Calculated properties

formula  symmetry  method  formation energy from the elements [eV per atom]  measured
TlAgS  Pnma  r²SCAN+rVV10  -0.28  formation enthalpy = -72.91 kJ/mol (298 K, EMF)
ZnBeTe₂  I-42d  DFT (r2SCAN)  -0.51  -
CBTSe  Ama2  DFT (r2SCAN)  -0.88  -
KNaTiO₃  Cmcm  hybrid DFT (HSE06)  -2.53  -